Simulation summary

| crystal | symmetry | measured | theory | remark | calculated band gap Eg [eV] |
|---|---|---|---|---|---|
| Na5VO4(SO4) | P2_1 | - | DD-r2SCANH | - | 8.84 |
| Li2BeB | F-43m | - | PBE | - | 0.00 |
| Sc2CBr2 | P-3m1 | - | HSE06 | - | 1.49 |
| iodic anhydride | Pc | - | HSE06 | - | 4.46 |
| CsNaCd2I6 | C2 | - | HSE06 | - | 3.71 |
| LuY2O4Br | P4/mmm | - | HSE06 | - | 2.80 |
| Th6PdSi2 | I4/mcm | - | r2SCAN | - | 0.00 |
| rubidium triiodide | Pnma | - | HSE06 | - | 2.58 |
| rubidium copper trichloride | Pbcn | - | r2SCAN+rVV10 | - | 0.97 |
| Ag2TeSe2S | Cc | - | DD-r2SCANH with spin-orbit coupling | - | 1.69 |
| Hf2GeO6 | C2/c | - | evGW0 | - | 6.38 |
| Hg3Zn2Te5 | Imm2 | - | HSE06 | - | 0.73 |
| Tl2Lu2CdTe5 | P3m1 | - | HSE06 | - | 1.37 |
| lithium nickel dioxide | I4_1/a | LiNiO2 (R-3m): band gap = 0.4 eV (powder) | r2SCAN+U | - | 0.64 |
| magnesium bisulfate | P2_1/c | - | HSE06+D3 | - | 8.13 |
| Sb2S3 | C2 | Sb2S3 (orthorhombic, Pnma): band gap = 1.72 eV (298 K, direct) | r2SCAN | - | 1.54 |
| Mn3ZnC | Pm-3m | - | r2SCAN | - | 0.00 |
| praseodymium oxide iodide | P4/nmm | - | r2SCAN+D4 | 4f levels left out | 4.08 |
| La2CdAl3 | R-3m | - | r2SCAN | - | 0.00 |
| Ba9Sr40Zn26 | P2/m | - | PBEsol | - | 0.00 |
| Fe3V2O8 | P1 | - | r2SCAN+U | - | 0.47 |
| Li2SrMgP2 | P2/m | - | HSE06 | - | 1.65 |
| SrAl2Se4 | Cccm | - | r2SCAN+rVV10 | - | 3.63 |
| PbSn2ClF5 | Cm | - | HSE06 | - | 3.97 |
| SrBe2P2 | I4/mmm | - | HSEsol | - | 1.21 |
| CuAu-ordered copper indium disulfide | - | CuInS2 (I-42d): band gap = 1.53 eV (bulk) | PBE | - | 0.00 |
| Eu2FeO4 | I4/mmm | - | r2SCAN+rVV10 | - | 0.00 |
| MnO2 | P21/c | MnO2 (β): band gap = 0.26 eV (thermal gap from intrinsic conduction, intrinsic conductivity vs temperature) | r2SCAN | - | 0.76 |
| MgBeO2 | Pna21 | - | DD-r2SCANH | - | 8.60 |
| Fe2PtCl8 | C2/m | - | r2SCAN+U+rVV10 | - | 1.74 |
| Mg2V2O5 | C2/m | - | HSE06 | - | 1.72 |
| CmHBr2 | P6_3/mmc | - | r2SCAN+rVV10 | - | 3.10 |